Computed values

| formula | symmetry | system | method | remark | result | measured |
|---|---|---|---|---|---|---|
| Cu₂CrS₄ | P-42m, tetragonal | (001) in-plane biaxial strain of +2% | r2SCAN+rVV10 | without LO-TO splitting | top zone-centre optical mode 474 cm⁻¹ | - |
| SnGe | P-6m2, hexagonal | - | r²SCAN | - | softest optical mode frequency at q = 0 (negative if unstable) 37.16 cm⁻¹ | - |
| Zr₅Mo | C2/m, monoclinic | - | MACE-MPA-0 (machine-learned potential) | - | softest optical mode frequency at q = 0 (negative if unstable) 56.81 cm⁻¹ | - |
| Ga4PSb3 | P3m1 | on the lattice of In4PSb3 | r²SCAN | - | softest optical mode frequency at q = 0 (negative if unstable) 40.33 cm⁻¹ | - |
| ScCu₅S | P4/mmm, tetragonal | fixed ScPd₅S cell | GGA-PBEsol | - | DOS within ~0.2 eV of E_F 0.509 states/eV per atom | - |
| SrAuIn₂Ge | I4mm, tetragonal | [110] axis strained uniaxially by +1% | PET-OMat-S (machine-learned potential) | - | strain energy 0.526 meV atom⁻¹; σ_uniaxial (tensile > 0) 0.626 GPa | - |
| Y₂RhGe | Amm2, orthorhombic | - | r²SCAN | - | ρ 6.604 g/cm^3; average distance from each atom to its closest neighbor 2.793 Å; lattice parameter a 4.105 Å; unit-cell parameter b 4.062 Å; c lattice constant 10.66 Å; average Rh-site bond length (9 nearest neighbors) 2.916 Å | - |
| hexagonal Mn₃Ge | - | (0001) in-plane biaxial strain of +0.8% | r²SCAN | - | DOS within ~0.2 eV of E_F 0.736 states/eV per atom; DOS spin polarization near E_F -32.13 %; maximum local spin moment 3.618 Bohr magnetons; strain energy 0.932 meV atom⁻¹; average in-plane normal stress (+ tensile, − compressive) 1.070 GPa | unstrained Mn3Ge (hexagonal, breathing kagome, P63/mmc): ordered moment 2.2 μB (for Mn, 10 K, polarized neutron diffraction) |
| Ag₆In | C2/m, monoclinic | fixed Ag₆Al cell | HISS | - | DOS within ~0.2 eV of E_F 0.218 states/eV per atom | - |
| BaAgSb | P63/mmc | - | r²SCAN | - | average volume per atom 31.8 Å3/atom | volume 30.99 Å³/atom (diffraction) |
| GaAl₄N₂Sb₃ | I-4m2, tetragonal | - | SG4 | - | average volume per atom 19.2 Å3/atom | - |
| CsRhSe₂ | R3m, rhombohedral | - | TASK | - | electron effective mass m* 0.51 m_0 | - |
| Sc₂N | I4₁/amd, tetragonal | - | r²SCAN | - | phonon-limited in-plane resistivity ρ_ab at 300 K 111.3 μΩ·cm; phonon-induced electrical resistivity in the c direction at 300 K 77.34 μΩ·cm; electron-phonon coupling constant λ 0.563; mean free path l_e of conduction electrons at 300 K 2.450 nm | - |
| KIrS₂ | P-3m1, trigonal | - | GGA-PBEsol | - | static dielectric constant κ 10.6 | - |
| h-BN | P6₃/mmc, hexagonal | sheared by +4.5% between the [1-100] and [0001] axes | GFN1-xTB (tight binding) | doubtful: the differences between the cells may be largely numerical noise or rounding; without LO-TO splitting | top zone-centre optical mode 1254 cm⁻¹ | unstrained BN (hexagonal, AA' stacking, P63/mmc): highest zone-centre phonon 1367 cm⁻¹ (infrared spectroscopy) |
| AgCuHgGeS₄ | I-4, tetragonal | - | GGA-PBEsol | doubtful | κ_l,avg (300 K) 1.185 W/m-K; c-axis phonon thermal conductivity κ_ph at T = 300 K 0.926 W/m-K; κ_l,avg (300 K, no isotope scattering) 1.190 W/m-K | - |
| Tl₂TaSI₅ | I4mm, tetragonal | - | GGA-PBEsol | - | electron effective mass m* 0.63 m_0 | - |
| La₂AsSe | P4/mmm, tetragonal | - | DFT-LDA | without LO-TO splitting | top zone-centre optical mode 187 cm⁻¹ | - |
| Y₃LiCu₂ | P4/mmm, tetragonal | - | PET-MAD-S 1.6 (machine-learned potential) | without LO-TO splitting | top zone-centre optical mode 330 cm⁻¹ | - |
| MgCd₂Zn₂Te₅ | R3m, rhombohedral | - | HSE | - | calculated band-gap energy 1.69 eV | - |
| MgCdZn₂TeSe₃ | Cm, monoclinic | sheared by +0.75% between the [010] and [001] axes | HSE | - | calculated band-gap energy 2.16 eV | - |
| Hf₂W | I4/mmm, tetragonal | - | GGA-PBEsol | - | formation energy 0.12 eV atom⁻¹ | - |
| NbN | Cm, monoclinic | fixed WN cell | MGGAC | - | DOS within ~0.2 eV of E_F 0.255 states/eV per atom; mean carrier speed at the Fermi energy 3.411 10⁵ m/s | - |
| Sr₂MgSe₃ | Immm, orthorhombic | fixed Ca₂MgSe₃ cell | WC | - | median photon energy of the optical transitions 5.737 eV | - |